Computed values

zinc-blende InAs | r²SCAN+rVV10 | B0: 60 GPa [measured: bulk modulus 58 GPa]
Mn3FeGe2 (Ibam) | r²SCAN | B0: 94 GPa
Ca2SnO4 (Pbam, #55) | r²SCAN | B0: 132 GPa [measured: bulk modulus 125 GPa (orthorhombic Pb2PtO4-type, 300 K, high-pressure synchrotron powder XRD)]
Na7Al3O8 (P-1, #2) | r²SCAN | B0: 68 GPa
MgNi4Ga3 (Im-3m, #229) | r²SCAN | B0: 157 GPa
AlGeSe (R-3m, #166) | r²SCAN+rVV10 | B0: 38 GPa
downeyite (SeO2) | r²SCAN+rVV10 | B0: 32 GPa
YMgIn2 (I-42m, #121) | r²SCAN | B0: 55 GPa